First-principles data

According to GGA-PBE, HfZr2SiO8 (I-4) (+3% shear strain between [001] and [100]) (remark: doubtful) has an electron effective mass of 2.91 mₑ. According to HSE06 hybrid DFT, rhombohedral MnSbS3 (R-3, no. 148) (under biaxial strain of -1.6% in the (0001) plane) has a calculated Eg^dir of 1.094 eV and a maximum atom-resolved spin moment of 3.329 μ_B. At the PET-OMat-S (machine-learned potential) level, orthorhombic K2NaGaAs2 (Ibam, no. 72) (under biaxial strain of -1% in the (001) plane) shows a strain energy of 0.726 meV per atom and an average in-plane stress (tensile positive) of -0.429 GPa. At the GGA-PBE level, trigonal ordered ReS1.5Se0.5 (P3m1, no. 156) shows an electronic DOS in a window of about ±0.2 eV centered on the Fermi energy of 0.772 states/eV per atom. At the GGA-PBE level, rhombohedral ordered AlP0.5Sb0.5 (R3m, no. 160) (at 8 gigapascals) shows a frequency of the lowest Γ-point optical mode (negative values denote imaginary frequencies) of 56.34 cm^-1. According to r2SCAN meta-GGA, wurtzite GaSb (P63mc) (remark: without LO-TO splitting) has an ω_max(Γ) of 225 cm^-1. In experiments on GaSb (zinc blende, F-43m), the highest zone-centre phonon is 225.6 cm⁻¹ (Raman scattering). According to GGA-PBE, a two-dimensional (2D) nanosheet of ZrWS2Se2 has a mean distance to the closest neighbouring atom of 2.510 Å, a geometric thickness (center to center of the outermost atoms) of 3.343 Å, a cell parameter a of 3.486 Å, a b-axis length of 6.050 Å and a mean bond length between the W site and its 6 nearest neighbours of 2.521 Å. According to rigid-ion Morse (force field), tetragonal ordered Ge0.5Si0.5O2 (P-421m, no. 113) ([001] axis strained uniaxially by +1%) has a strain energy of 1.177 meV per atom and a uniaxial stress σ (positive in tension) of 4.263 GPa. According to PBEsol+U, ZrTiO4 (Pc) has a calculated Eg^dir of 3.337 eV. As measured, ZrTiO4 (alloy, Pbcn) has a band gap of 3.65 eV (diffuse reflectance at room temperature). At the GGA-PBE level, CeLaOs4 (F-43m) (remark: doubtful) shows an electronic DOS in a window of about ±0.2 eV centered on the Fermi energy of 0.896 states/eV per atom. According to optB88-vdW, Al8P7As (R3) has a calculated band gap Eg of 0.95 eV. At the GGA-PBEsol level, cubic Ca3In (Fm-3m, no. 225) (under biaxial strain of +0.75% in the (111) plane) shows a cell parameter a of 7.963 Å, a ρ of 3.092 g/cm³, a mean distance to the closest neighbouring atom of 3.421 Å, a smallest first-neighbour distance of indium of 3.417 Å, a longest In bond length in the first coordination shell of 3.458 Å and an out-of-plane strain ε⊥ for the (111) orientation of -0.217 %. Measurements on unstrained Ca3In (Fe3Al type (D0_3), Fm-3m) find a = 7.86 Å. At the MACE-MPA-0 (machine-learned potential) level, rhombohedral TiFeO3 (R3c, no. 161) (under biaxial strain of +0.5% in the (0001) plane) shows a strain energy of 0.387 meV per atom and an average in-plane stress (tensile positive) of 1.145 GPa. At the GGA-PBEsol level, orthorhombic ordered RbCl0.6Br0.4 (Immm, no. 71) shows a calculated Eg^dir of 4.409 eV. At the PBE+U level, monoclinic NaNiV2O7 (P2/c, no. 13) shows a formation energy per atom of -1.99 eV per atom. According to GGA-PBEsol, monoclinic ordered Al0.5Ga0.5Sb0.25As0.75 (Pm, no. 6) has a formation energy per atom of -0.30 eV per atom. According to GGA-PBEsol, rhombohedral Ba4HfO6 (R-3c, no. 167) ([0001] axis strained uniaxially by +1.5%) has a cell parameter a of 10.28 Å, a c-axis lattice parameter of 13.04 Å, a ρ of 6.873 g/cm³, a mean distance to the closest neighbouring atom of 2.349 Å, a smallest first-neighbour distance of hafnium of 2.117 Å and a longest Hf bond length in the first coordination shell of 2.117 Å. According to PET-OMat-S (machine-learned potential), orthorhombic YHfC4 (Pmmm, no. 47) (under biaxial strain of +1% in the (001) plane) has a volume of 10.6 Å3/atom. At the HSE06 hybrid DFT level, orthorhombic Nb2O5 (Pmmn, no. 59) shows a calculated Eg^dir of 4.020 eV. As measured, Nb2O5 (orthorhombic, Pbam) has a band gap of 3.5 eV. According to GGA-PBE, rhombohedral Ba2LaRuO6 (R-3, no. 148) (at 2.5 gigapascals) has a calculated band gap Eg of 0.28 eV. At the AM05 level, MnS2 (Pa-3) shows a volume of 13.5 Å3/atom. According to PET-OMat-S (machine-learned potential), rhombohedral GaY4N5 (R3m, no. 160) has a formation energy per atom of -1.24 eV per atom. According to GGA-PBEsol, Ca3SnSe4 (Pmmm) has a frequency of the lowest Γ-point optical mode (negative values denote imaginary frequencies) of 61.37 cm^-1. At the r2SCAN meta-GGA level, ScNi2 (Fd-3m) (remark: without LO-TO splitting) shows an ω_max(Γ) of 330 cm^-1. At the SevenNet-0 (machine-learned potential) level, trigonal In3P2As (P3m1, no. 156) (under biaxial strain of +1% in the (0001) plane) shows a volume of 27.6 Å3/atom. According to MACE-MPA-0 (machine-learned potential), tetragonal EuSnO2S (P4/mmm, no. 123) has an arithmetic mean of the Voigt and Reuss shear moduli of 52.06 GPa, a VRH-averaged elastic modulus E of 131.3 GPa, a C11 of 234.2 GPa, a C12 of 96.43 GPa, a C13 of 39.13 GPa and a C33 of 102.3 GPa. At the r2SCAN meta-GGA level, YPt3B (Pm-3m) shows a ρ of 14.16 g/cm³, a mean distance to the closest neighbouring atom of 2.336 Å, a cell parameter a of 4.314 Å and a mean bond length between the Pt site and its 2 nearest neighbours of 2.157 Å. At the GGA-PBE level, stannite Ag2CoSnS4 shows an electronic DOS in a window of about ±0.2 eV centered on the Fermi energy of 0.349 states/eV per atom, a spin polarization ratio near the Fermi energy of -59.29 % and a maximum atom-resolved spin moment of 2.041 μ_B. At the HSE06@PBE level, orthorhombic ordered In0.5Al0.5P0.5Sb0.5 (Pmm2, no. 25) (-3% strain along the [001] axis, no transverse cell relaxation) shows a calculated Eg^dir of 0.994 eV. According to GGA-PBE, 8H-ZnS (P63mc, no. 186) (under biaxial strain of -1.5% in the (10-10) plane) has a c-axis lattice parameter of 24.76 Å, a ρ of 4.093 g/cm³, a mean distance to the closest neighbouring atom of 2.337 Å, a smallest first-neighbour distance of sulfur of 2.335 Å, a longest S bond length in the first coordination shell of 2.351 Å and an out-of-plane strain ε⊥ for the (10-10) orientation of 1.220 %. Measurements on unstrained ZnS (8H, P63mc) find a = 3.82, c = 24.96 Å. Measurements on unstrained ZnS (hexagonal, P63mc) find a density of 4.087 g/cm³ (298 K). At the GGA-PBE level, orthorhombic LuFeGe (Pnma, no. 62) shows a formation energy per atom of -0.52 eV per atom. At the PET-OMat-S (machine-learned potential) level, baddeleyite-type TiO2 (under biaxial strain of +0.8% in the (001) plane) shows a strain energy of 1.311 meV per atom and an average in-plane stress (tensile positive) of 2.568 GPa.